Calculated properties

At the G0W0@r2SCAN, plus r2SCAN's shift by spin-orbit coupling level, Nb₂Tl₄S₁₁ (P1̄, No. 2) (geometry from r2SCAN plus rVV10 nonlocal correlation) shows a computed band gap of 2.05 eV.

At the G0W0@r2SCAN level, wolframite-type MgWO4 (P2/c) (on the r2SCAN structure) shows a computed band gap of 5.49 eV. Measurements on MgWO4 (P2/c) find a band gap of 4.06 eV (wolframite, direct, optical absorption).

According to HISS, BaV2O6·H2O (P212121) (on the r2SCAN structure) has a computed band gap of 5.45 eV.

According to HSE06, antifluorite sodium selenide (Fm3̄m, No. 225) (geometry from r2SCAN plus rVV10 nonlocal correlation) has a computed band gap of 3.05 eV.

At the PBE level, ZnCs₂Ge₃Te₈ (P2₁2₁2₁, No. 19) shows a computed band gap of 0.49 eV. Experimentally, it has a band gap of 1.07 eV (orthorhombic).

According to HSE06+D3, SrFe2As2 (I4/mmm) has a computed band gap of 0.17 eV.

According to rVV10, cesium iodate (CsIO₃) (R3m, No. 160) has a computed band gap of 2.70 eV. Experiment gives it a band gap of 4.2 eV (powder).

At the r2SCAN0 level, forsterite (magnesium orthosilicate) shows a computed band gap of 8.07 eV. In experiments on it, the band gap is 8.8 eV (forsterite, 298 K, approximate value).

At the HSEsol level, potassium triborate (KB₃O₅) (P2₁/c, No. 14) shows a computed band gap of 6.97 eV.

At the vdW-DF-cx level, Cr₂ZnSe₄ (Fd3̄m, No. 227) shows a computed band gap of 0.00 eV. In experiments on it, the band gap is 1.28 eV (cubic normal spinel, single crystal, 300 K, optical).

According to PBEsol, sinoite (disilicon dinitride oxide) has a computed band gap of 4.94 eV.

According to HSE06, corrected for spin-orbit coupling, OsGe2 (C2/m) has a computed band gap of 0.26 eV.

At the r2SCANh level, CsInCl3 (I4/m) shows a computed band gap of 2.88 eV. In the lab, it shows an optical gap of 3.0 eV (charge-ordered distorted double perovskite, 300 K, optical absorbance).

According to HSE06, covellite CuS (P63/mmc) (on the r2SCAN structure) has a computed band gap of 0.00 eV.

According to PBEsol, HoMnO3 (P63cm) (remark: 4f levels left out) has a computed band gap of 0.56 eV. In experiments on it, the optical gap is 1.35 eV (powder, absorption edge).

According to RPBE, CaI2 (P-3m1) has a computed band gap of 4.13 eV. In experiments on it, the band gap is 6.0 eV.

According to HISS, δ-caesium lead iodide (geometry from r2SCAN plus rVV10 nonlocal correlation) has a computed band gap of 3.41 eV.

According to LC-ωPBE, InCsTe₂ (C2/c, No. 15) (geometry from r2SCAN plus rVV10 nonlocal correlation) has a computed band gap of 6.78 eV. Measurements on InCsTe2 (I4/mcm) find a band gap of 2.16 eV.

According to vdW-DF2, cadmium antimonide (CdSb) (Pbca, No. 61) has a computed band gap of 0.00 eV. Experimentally, CdSb (Pbca) has a band gap of 0.45 eV (300 K, quoted from Ermanis and Miller).

According to HSE06, CuCaP₂O₇ (P2₁/c, No. 14) has a computed band gap of 4.26 eV.

At the DD-r2SCANH with spin-orbit coupling level, Ta₂Tl₄S₁₁ (P1̄, No. 2) (geometry from r2SCAN plus rVV10 nonlocal correlation) shows a computed band gap of 2.36 eV.

According to revPBE+D3, Fe2SiO4 (Pnma) (remark: D3 may have made this false) has a computed band gap of 0.06 eV.

According to G0W0@r2SCAN, NbBr5 (P-1) (on the r2SCAN+rVV10 structure) has a computed band gap of 3.00 eV. Experiment gives NbBr5 (phase not stated) a band gap of 2.0 eV.

At the r2SCANh level, ferrous oxide (FeO) (Fm3̄m, No. 225) (using the r2SCAN+U-optimized structure) shows a computed band gap of 1.66 eV.